Simulation summary

- Li3FeF6 (P-31m), O substituting for F, 5.56% O: LDA (remark: doubtful) cell spin magnetic moment 12 μB, largest on-site spin moment 4.090 μB
- W₃S₄Se₂ (Cm), 2D slab, 2 layers: PBE+D3(BJ) cleaving energy 0.60 J/m2
- ordered GaP₀.₄As₀.₆ (I4̄m2), neutral Ga vacancy (next to 4 P), 30-atom cell: GGA-PBE calculated maximum gap around the Fermi energy 0.563 eV, calculated energy gap between occupied and unoccupied states 0.000 eV [lab value: undoped GaP0.4As0.6 (alloy, F-43m): band gap = 1.91 eV (300 K)]
- ScSbSeTe₂ (R3m), 2D slab, 1 layer: LAK (remark: doubtful: it includes the strain energy of another functional's geometry) ΔE_f -0.63 eV atom⁻¹
- LaY₅Al₂O₁₂ (Cm): SevenNet-0 (machine-learned potential) Voigt–Reuss–Hill shear modulus 55.14 GPa, VRH-averaged elastic modulus E 144.9 GPa, maximum phonon frequency at Γ (simulation cell) 714.8 cm⁻¹, mixing energy relative to La₃AlO₆ and Y₃AlO₆ in the Cmc21 structure 9.269 meV per atom, Poisson's ratio ν_H in the Hill approximation 0.314, longitudinal sound speed in the polycrystalline material 6.381 km/s
- Pt10HgPbSi2 (Pmmm), neutral Si vacancy, 28-atom cell, from the pure elements: GGA-PBEsol energy of formation 4.52 eV
- TiCrN2 (P4/mmm), neutral N interstitial, 32-atom cell, from the pure elements: rSCAN (remark: doubtful: it includes the strain energy of another functional's geometry) energy of formation 5.92 eV
- InGaSSe (Cm), 2D slab, 2 layers: HSE06@PBE calculated lowest direct bandgap 2.085 eV
- Sc₂AlN₃ (P3̄m1), (101̄0)-oriented surface, 10.8 Å film: LDA ionization potential 4.07 eV
- Sr2H3I (P-3m1), neutral H vacancy (12-fold site), 24-atom cell: GGA-PBEsol (remark: doubtful: the moment doesn't fit the electron count, so bands are partly filled on this k-mesh) cell spin magnetic moment 0.852 μB, largest on-site spin moment 0.020 μB
- Al5GaN4As2 (P31m): HSE06@PBE calculated energy gap 0.98 eV
- GaAl₂As₃ (I4̄m2), (100)-oriented surface, 8.0 Å film: r²SCAN+D3(BJ) calculated energy gap 1.39 eV